Calculated properties

According to DFT (r2SCAN), Mn3Ga (space group I4/mmm) has a volume per atom of 14 Å^3/atom.
According to r2SCAN+rVV10, NH4AlF4 (ammonium tetrafluoroaluminate) (space group P42/mbc) has a volume per atom of 8 Å^3/atom. When it is measured, the volume is 8.12 Å³/atom (diffraction).
At the DFT (r2SCAN) level, ordered MgSe0.2S0.8 (space group C2/m) shows a volume per atom of 18 Å^3/atom.
At the r2SCAN+rVV10 level, stibnite Sb2S3 (space group Pnma) shows a volume per atom of 25 Å^3/atom. Experiment gives it a volume of 24.33 Å³/atom (225 K, diffraction).